First-principles data

formula, symmetry, case, theory, remark, result, observed
KBiS2, R-3m, -, PBEsol+D3(BJ), -, calculated band gap 1.37 eV, "band gap 1.55 eV (powder, diffuse reflectance)"
lithium bisulfide, Pcca, "neutral S vacancy (site 2 of 2), 48-site supercell, all Δμ = 0 relative to the elemental phases", r2SCAN meta-GGA, doubtful: it includes the strain energy of another functional's geometry, defect formation energy 2.59 eV, -
hcp technetium, P6₃/mmc, "(0001) surface plane, thickness t = 13.2 Å", revPBE, doubtful: it includes the strain energy of another functional's geometry, surface energy γ 2.07 J m-2, -
M'-YTaO4, P2/c, "(010) surface, 16.3 Å film", DFT (PBE), -, electron affinity (EA) 3.38 eV, -
ordered Mg₀.₅Zn₀.₅F₂, Cmmm, "(100) surface plane, thickness t = 10.1 Å", DFT (PBE), -, E_vac − E_VBM 8.76 eV, -
PdNi₅, P2/m, -, MACE-MPA-0 (machine-learned potential), -, mean atomic volume 11.8 A^3/atom, -
PbBr2, P42/mnm, "(100) surface, 7.0 Å film", HSE06@PBE, "doubtful: the step to a band edge, which was taken from another method's bands, may not hold here", calculated band gap 3.81 eV, "bulk PbBr2 (Pnma): optical gap 3.93 eV (8 K, two-photon excitation spectroscopy)"
MgCdGe2As4, I-4, -, SevenNet-0+D3(BJ) (machine-learned potential), -, mean atomic volume 24.9 A^3/atom, -
L12 ZrIr₃, Pm-3m, "(111) surface plane, thickness t = 11.5 Å", r2SCAN meta-GGA, -, work function Φ 4.73 eV, -
ordered Cd₀.₅Zn₀.₅O, P3m1, -, HSE06+D3(BJ), -, calculated Eg^dir 1.472 eV, -
Pt3ZnS6, Cmmm, -, DFT (PBE), -, mean atomic volume 18.7 A^3/atom, -
hcp metallic silver, P6₃/mmc, "(0001) surface plane, thickness t = 18.8 Å", RPBE, -, density of states within about 0.2 eV of the Fermi energy 0.279 states/eV per atom, -
ordered Si₁.₅Ge₁.₅N₄, R3, -, DFT (PBEsol), -, calculated largest energy gap near the Fermi level 3.038 eV; calculated highest occupied to lowest unoccupied eigenvalue gap 3.038 eV, -
WPtPd, Imm2, "(001) biaxial strain ε∥ = -1.2%, ordered-cell indexing", DFT (PBEsol), -, lattice parameter a 2.723 Å; b lattice parameter 3.874 Å; c-axis lattice parameter 8.276 Å, -
ordered In₀.₁₂₅Ga₀.₈₇₅Se, P3m1, "neutral Se vacancy (site 1 of 8), 48-atom supercell", HSE06@PBE, -, calculated largest energy gap near the Fermi level 0.762 eV; calculated highest occupied to lowest unoccupied eigenvalue gap 0.762 eV, -
Ba₃In₂O₆, I4/mmm, "(101) surface plane, thickness t = 8.2 Å", DFT (PBEsol), -, surface energy γ 0.69 J m-2, -
Lu2FeAl3, R-3m, -, DFT (PBE), -, lattice parameter a 5.442 Å; c-axis lattice parameter 12.88 Å, -
TiWAl₆, C2/m, "(010) surface plane, thickness t = 9.5 Å", EAM (force field), -, surface energy γ 1.11 J m-2, -
ordered ZrNCl₀.₇₅Br₀.₂₅, -, "neutral Br-on-Cl antisite defect (site 2 of 2) in a sheet, 36-atom supercell", HSE03, -, calculated largest energy gap near the Fermi level 2.706 eV; calculated highest occupied to lowest unoccupied eigenvalue gap 2.706 eV, -
ZrSi5N8, I-4, -, DFT (PBE), -, lattice parameter a 6.717 Å; c-axis lattice parameter 6.658 Å, -
ordered W₀.₅Mo₀.₅, Imma, "(001) surface plane, thickness t = 17.8 Å", DFT (PBE), doubtful: it includes the strain energy of another functional's geometry, surface energy γ 3.02 J m-2, -
rutile CrO2, P42/mnm, "(001) surface, 7.2 Å film", DFT-LDA, -, density of states within about 0.2 eV of the Fermi energy 0.219 states/eV per atom; highest spin magnetic moment among all atomic sites 2.501 μ_B, -
ordered Sn₀.₁₂₅Si₀.₈₇₅C, Pm, "neutral Si vacancy (site 4 of 7), 32-atom supercell", HSE06 hybrid DFT, "doubtful: the moment doesn't fit the electron count, so bands are partly filled on this k-mesh", calculated largest energy gap near the Fermi level 0.299 eV; calculated highest occupied to lowest unoccupied eigenvalue gap 0.000 eV; total spin magnetic moment of the cell 1.49 μ_B; highest spin magnetic moment among all atomic sites 0.379 μ_B, -
HfSnO₄, Cmmm, "(100) surface plane, thickness t = 10.3 Å", DFT (PBE), -, electron affinity (EA) 6.22 eV, -